Simulation summary

## Cd$_4$Cu$_3$ (I4/mmm)
GGA-PBEsol results
bulk modulus B$_0$: 94 GPa

## B$_4$P$_3$Bi (I$\bar{4}$2m)
SOGGA11 results
bulk modulus B$_0$: 146 GPa

## TiCo$_4$Pt (F$\bar{4}$3m)
r2SCAN+rVV10 results
remark: doubtful
bulk modulus B$_0$: 216 GPa

## Pt3Cu3Ga2 (Pmmm)
HSE results
bulk modulus B$_0$: 181 GPa

## Ti5Au (C2/m)
PET-MAD-S 1.6 (machine-learned potential) results
remark: doubtful: it relaxed to a cell whose proportions differ from the given one's by over 8%
bulk modulus B$_0$: 114 GPa

## SnSi3 (P-4m2)
GFN1-xTB (tight binding) results
bulk modulus B$_0$: 80 GPa

## beryllium selenide (P$\bar{3}$m1)
r2SCAN+rVV10 results
bulk modulus B$_0$: 36 GPa
observed: BeSe (F-43m): bulk modulus = 92.2 GPa

## Pt$_2$ZnGe$_2$ (P$\bar{3}$m1)
PET-OMat-S (machine-learned potential) results
bulk modulus B$_0$: 123 GPa

## Ti6AlSn (Pmm2)
PET-OMAD-S (machine-learned potential) results
bulk modulus B$_0$: 113 GPa

## trititanium aluminide (Pm$\bar{3}$n)
PET-OMat-S (machine-learned potential) results
bulk modulus B$_0$: 105 GPa
observed: Ti3Al (P63/mmc): bulk modulus = 113 GPa

## Ag$_2$HgGeSe$_4$ (Pmn2$_1$)
SevenNet-0 (machine-learned potential) results
bulk modulus B$_0$: 42 GPa

## Nb2Rh2AlSb (I-42d), on the lattice of Nb2Rh2InSb
r²SCAN results
bulk modulus B$_0$: 140 GPa